Calculated properties

When Ti₄NbCo [P4/mmm, tetragonal] is calculated with HSEsol, the electronic DOS in a window of about ±0.4 eV centered on the Fermi energy is 0.770 states/eV per atom, the spin polarization around the Fermi energy is 1.33 % and the max. atomic spin moment ms is 1.528 Bohr magnetons.
We ran PBEsol+DMFT on MgNiO₂ [I4₁/amd, tetragonal] (+2% biaxial strain in (001), no Poisson relaxation) (remark: not the ground state) and found that its max. long-lived d moment (PM state) is 1.891 Bohr magnetons and its maximum instantaneous local moment of a d shell is 1.918 Bohr magnetons.
We ran r²SCAN on Pb₆HgS₆Se [R3m, rhombohedral] and found that its orientationally averaged effective hole mass (harmonic average) is 0.689 mₑ.
As measured, unstrained NbRh3 (Pm-3m) has a volume of 14.43 Å³/atom (diffraction). We ran HSE12 on NbRh₃ [Pm3̄m, cubic] ((110) in-plane biaxial strain of -1.5%) and found that its mean atomic volume is 13.8 Å3/atom.
When Ga₂SbSe [P4/mmm, tetragonal] is calculated with SCAN (remark: doubtful), the Fermi velocity averaged over the Fermi surface is 9.624 10⁵ m/s.
When Ti₈NbVCo₂ [I4/mmm, tetragonal] is calculated with r²SCAN, the electronic DOS in a window of about ±0.4 eV centered on the Fermi energy is 1.468 states/eV per atom.
We ran GGA-PBEsol on LaMn₂Ge₂ [Fmmm, orthorhombic] and found that its calculated energy gap is 0.00 eV.
We ran HSE06 on Pd₃PtAg₂S₆ [P3̄m1, trigonal] (remark: without LO-TO splitting) and found that its maximum zone-center phonon frequency (no LO-TO splitting) is 353 cm-1.
We ran HSE06 on Au2AgIn2Sn [P-4m2] and found that its bulk modulus is 70 GPa.
We ran HSE06 on SrPt₂GaAl [I4̄m2, tetragonal] and found that its mean atomic volume is 20.0 Å3/atom.
We ran MS2 on Mo₂CuRh [P4/mmm, tetragonal] (remark: doubtful: it includes the strain energy of another functional's geometry) and found that its formation energy is 0.07 eV per atom.
When InSbS₃ [Cmc2₁, orthorhombic] (+2.4% [010] uniaxial strain) is calculated with rVV10, the calculated smallest direct gap is 1.190 eV.
We ran HSE06 on AlScIrPt [F4̄3m, cubic] and found that its electronic DOS in a window of about ±0.2 eV centered on the Fermi energy is 0.481 states/eV per atom and its Fermi velocity averaged over the Fermi surface is 6.160 10⁵ m/s.
When 1T-TiS₂ ([112̄0], [11̄00] shear strain component = +1.12%) is calculated with r2SCAN+D3(BJ)-ATM, the E_strain is 0.464 meV per atom and the τ_shear is 0.685 GPa.
When KLiSnS₂ [C2/m, monoclinic] is calculated with GGA-PBEsol, the average high-frequency dielectric constant is 5.018 and the static refractive index n(0) averaged over directions is 2.240.
When In₂SeMoO₈ [Cmmm, orthorhombic] is calculated with GGA-PBEsol (remark: doubtful), the minimum optical phonon frequency ω_min at the Γ point (imaginary modes negative) is -481.1 cm-1.